| compound | symmetry | system | theory | result | experiment |
|---|---|---|---|---|---|
| AgAu3O2 | R-3m | - | PBEsol | ΔE_f 0.0 eV per atom | - |
| paraelectric hexagonal yttrium manganite | P63/mmc, #194 | - | SevenNet-0 (machine-learned potential) | atomic volume 13 Å^3/atom | YMnO3 (P63cm): volume 12.37 Å³/atom (180 K, diffraction) |
| BaAs2 | P6/mmm | on the lattice of BaSi2 | PBEsol | density of states within about 0.2 eV of the Fermi energy 0.317 states/eV per atom | - |
| Ge1 O3 Zn2 | P3m1, #156 | - | r²SCAN+rVV10 | theoretical lowest direct bandgap 1.222 eV | - |
| As1 Ga1 In2 Y2 | Amm2, #38 | - | PBE | atomic volume 23 Å^3/atom | - |
| PdO2 | P42/mnm | - | PBEsol | density of states within about 0.2 eV of the Fermi energy 0.870 states/eV per atom | - |
| Mg3ZnO4 | Pmmm | -1% uniaxial strain along [100] | HSE06@PBE | theoretical lowest direct bandgap 5.432 eV | - |
| O4 Ta1 Tl1 | Cmc21, #36 | - | MACE-MPA-0 (machine-learned potential) | lowest ω_opt(Γ) (< 0 if imaginary) 63.33 cm⁻¹ | - |
| wurtzite silicon carbide | - | - | PBEsol | atomic volume 10 Å^3/atom | volume 10.34 Å³/atom (diffraction) |
| O3-lithium nickel oxide | - | biaxial ε_∥ = -1.5%, (0001) plane | PW91 | ⟨v_F⟩ 1.668 10⁵ m/s; degree of spin polarisation around E_F 100 %; largest single-site spin moment (m_max) 0.786 μB | - |
| Ir3 Pd2 Ru1 Si3 | Amm2, #38 | - | r²SCAN | ΔE_f -0.5 eV per atom | - |
| Pt2 Rh1 Te6 | C2/m, #12 | - | PET-OMAD-S (machine-learned potential) | atomic volume 24 Å^3/atom | - |